Calculated properties

At the PW91 level, Nb2Mo4IrPt (space group Pm) shows a formation energy from the elements of -0.21 eV atom⁻¹.
According to PBEsol, MgZnTe2 (space group R3m) (at 0.5 GPa) has an a-axis length of 4.389 Å, a c-axis length of 21.77 Å, a mass density of 4.731 g/cm^3 and a mean nearest-neighbour (NN) spacing of 2.662 Å.
According to r2SCAN, monoclinic SnSi2O6 (space group C2) has a formation energy from the elements of -2.52 eV atom⁻¹.
According to revTPSS, HfNb3Mo2C3 (space group P3m1) has a N(E) within ~0.2 eV of EF of 0.487 states/eV per atom.
At the PBEsol+D3 level, monoclinic ordered Ga0.4Al0.6Sb (space group Cm) ((001) biaxial strain, ε = -1.5%) shows an average electron effective mass of 0.05 m_0.
According to HSE06@PBE, cubic Ca3NCl3 (space group Pm-3m) (2 GPa) has a calculated smallest valence-to-conduction band gap at the same k-point of 2.722 eV.
According to HSE06@PBE, 3R-MoS2 (space group R3m) (+1.2% uniaxial strain along [11-20]) has a calculated smallest valence-to-conduction band gap at the same k-point of 2.212 eV.
At the PBEsol0 level, ZnTe (space group F-43m) shows a calculated electronic band gap of 2.65 eV. When ZnTe (F-43m) is measured, the band gap is 2.26 eV.
According to SCAN, NbWMo (space group P3m1) has an average Fermi velocity of 7.932 10⁵ m/s.
At the rVV10 level, SnPbGe2Se4 (space group Pm) shows an a-axis length of 4.524 Å, a lattice parameter b of 4.149 Å, a c-axis length of 11.67 Å, a mass density of 5.968 g/cm^3, a mean nearest-neighbour (NN) spacing of 2.734 Å and a conventional unit-cell parameter β of 90.43 degrees.
According to PBE, tetragonal HfZrTi2O8 (space group I-4) ((001) biaxial strain, ε = +2.4%) has a relative change in the (001) interplanar spacing of -1.795 %.
At the PBE level, rhombohedral AgAl (space group R-3m) (initially CuPt-type) shows a N(E) within ~0.2 eV of EF of 0.359 states/eV per atom and a structural energy difference relative to the Cmmm form of -50.88 meV/atom.
According to PBEsol, monoclinic ordered Ta0.75Nb0.25C (space group P2/c) has a N(E) within ~0.4 eV of EF of 0.318 states/eV per atom and a total-energy difference E − E(ordered I4/mmm) of -0.875 meV/atom.
According to r2SCAN, tetragonal Mo3P (space group I-42m) (-3.6% biaxial strain parallel to (001), zero out-of-plane strain) has a mean nearest-neighbour (NN) spacing of 2.399 Å, a minimum first-shell coordination distance d_min of P of 2.376 Å and a longest center-to-vertex distance in the P coordination polyhedron of 2.483 Å.
According to PBEsol, trigonal CoAu2In3 (space group P3m1) has a magnetization M of 0.23 μ_B/atom.
According to optB88-vdW, HfTiS4 (space group P-3m1) (+2.4% uniaxial strain along [0001], other dimensions held) has a lowest optical phonon frequency at Γ (imaginary shown as negative) of -75.44 1/cm.